crystal; symmetry; case; functional; remark; result; experimental value
ordered In₀.₂₅Al₀.₁₂₅Ga₀.₆₂₅P₀.₇₅Sb₀.₂₅; Pm, #6; -; PET-OMAD-S (machine-learned potential); -; "GH 32.49 GPa; aggregate Young's modulus Y (VRH) 83.57 GPa; highest Gamma-point phonon wavenumber of the calculated cell 423.0 cm^-1; mixing energy relative to InAl₃P₃Sb and InGa₃P₃Sb in the R3m structure 13.91 meV/atom; isotropic Poisson ratio (VRH) 0.286; empirically estimated Vickers hardness 4.906 GPa"; -
SrGaSi (112̄0); P6̄m2, #187; slab thickness = 22.9 Å; DFT-PBEsol; -; electron work function 3.78 eV; -
NiCu₂Sn₄; R3̄m, #166; -; PET-OMat-S (machine-learned potential); -; formation energy from the elements -0.05 eV per atom; -
ordered Ga₂Se₀.₅S₀.₅Te₂; Cm, #8; -; DFT-PBEsol; -; electron effective mass 0.28 m0; -
avogadrite (KBF4); Pnma; (100) surface, 8.6 Å film; r2SCAN+rVV10; -; surface energy γ 0.36 J/m^2; -
BaAs2P; C2/m; (001) surface, 9.0 Å film; DFT-HSE06; -; surface energy γ 0.49 J/m^2; -
MgLaNi₂P₂ (112̄0); P3̄m1, #164; slab thickness = 5.9 Å; DFT-PBEsol; -; electron work function 3.81 eV; -
PbFCl-type ZrOS; -; neutral missing Zr atom (v_Zr), calculated in a cell of 24 atoms; DFT-r2SCAN; doubtful: the moment doesn't fit the electron count, so bands are partly filled on this k-mesh; "total magnetic moment per cell 0.733 Bohr magnetons; maximum local spin moment 0.432 Bohr magnetons"; -
Ag₅ZnIn; P4/mmm, #123; neutral missing Ag atom (v_Ag) (11-fold site), 28-site supercell, all Δμ = 0 relative to the elemental phases; DFT-PBEsol; -; formation enthalpy 0.66 eV; -
Hf2NiAg3; P4mm; (110) surface, 9.7 Å film; DFT-r2SCAN; -; magnetic moment per atom 0.05 μB per atom; -
ordered Mg₀.₂₅Cd₀.₂₅Zn₀.₅Se; I4̄2m, #121; Br atom occupying a Se lattice site (Br_Se), 1-in-16 replacement; MVS; -; "calculated widest DOS gap near the Fermi level EF 2.578 eV; calculated E_gap (HOMO-LUMO) 0.000 eV"; -
ordered In₀.₆Al₀.₁Ga₀.₃P; C2, #5; -; DFT-HSE06; -; "mean interatomic distance between gallium and its 4 nearest neighbouring atoms 2.404 Å; mean interatomic distance between aluminum and its 4 nearest neighbouring atoms 2.399 Å"; -
stannite Cu₂HgSnSe₄; I4̄2m, #121; -; DFT-PBEsol; -; cell volume per atom 24.3 Å3/atom; volume 24.25 Å³/atom (diffraction)
TiPtAu; -; (001) film, about 8 Å thick (on the ordered crystal's own axes), with Ag for the outermost Au; DFT-PBEsol; -; "mean nearest-neighbour distance 2.690 Å; distance between the outermost atomic planes 7.231 Å; minimum distance d_min from a substitution site to any atom in the rest of the slab 2.814 Å"; -
Sc₄Co₅RhSn₄; Pm, #6; -; PET-OMat-S (machine-learned potential); -; "GH 61.20 GPa; aggregate Young's modulus Y (VRH) 157.0 GPa; highest Gamma-point phonon wavenumber of the calculated cell 263.0 cm^-1; mixing energy relative to Sc₂Rh₃Sn₂ and Sc₂Co₃Sn₂ in the R3m structure 3.504 meV/atom; isotropic Poisson ratio (VRH) 0.282; longitudinal acoustic velocity (polycrystalline average) 5.239 km s⁻¹"; -
Fe3Co2Pd; P4/mmm; -; rMS-RPBEl; doubtful: it includes the strain energy of another functional's geometry; formation energy from the elements -0.13 eV per atom; -